Computed values

## K₂Ga₄O₇ in No. 162, neutral O vacancy, O-rich limit
r2SCAN+rVV10 results
defect formation energy: 4.96 eV

## γ-Ca₂GeO₄
HSE06 results
calculated least direct gap: 5.56 eV
density: 3.54 g/cm³
energy above competing phases: -44 meV/atom
lab value: density 3.53 g/cm³ (γ, olivine type)

## Ca2Pd2Sb in Fdd2, (110) surface
r2SCAN results
surface energy: 0.82 J/m2

## anticotunnite Mg₂Si, O interstitial
r2SCAN results
binding energy of one added O atom: 3.86 eV
volume that one added O atom takes up: 8.6 Å³
change of the cell's net moment with one O atom added: 0.00 μB

## rock-salt CaPo
a search for surface states (r2SCAN+rVV10) results
calculated semilocal surface band gap: 1.72 eV

## CaCuSn₃ in No. 107
r2SCAN+rVV10 results
volume: 24.7 Å³/atom

## Ca₂CuGe in No. 38
r2SCAN results
shear modulus: 26 GPa
Young's modulus: 66 GPa

## ordered Ba₂Sn₀.₅Si₀.₅S₄ in No. 26
r2SCAN+rVV10 results
density: 4.11 g/cm³
energy above competing phases: 27 meV/atom
cohesive energy: 4.77 eV/atom

## Bi2Si3O9 in P63/m
r2SCAN+rVV10 results
calculated band gap: 4.22 eV

## ZnV₂O₄ in No. 88
r2SCAN+U results
shear modulus: 72 GPa
Young's modulus: 191 GPa

## CePt₂In₆Pb in No. 139
r2SCAN+rVV10 results
density: 10.09 g/cm³
energy above competing phases: 8 meV/atom
cohesive energy: 4.13 eV/atom
states at Fermi level: 0.42 per eV per atom

## TiCo₆Ge₆ in No. 191
r2SCAN results
remark: the magnetic order is undecided
largest atomic moment: 0.57 μB
magnetisation: 0.00 T
size of the spin polarisation at Fermi level: 0.00 %
lead of parallel spins over the best other order: -2 meV per magnetic atom

## Ga4SnBi2Te in I-42m, (101) surface
r2SCAN+rVV10 results
surface energy: 0.62 J/m2

## PtBiSb in No. 198, (201) face
r2SCAN+rVV10 results
work function: 4.58 eV

## CaV₃O₅ in No. 11
r2SCAN+U results
largest atomic moment: 2.00 μB
magnetisation: 0.00 T
lead of parallel spins over the best other order: -109 meV per magnetic atom

## Ba3(BO3)As in P63/mmc
r2SCAN+rVV10 results
volume: 22.7 Å³/atom
lab value: volume 22.50 Å³/atom (diffraction)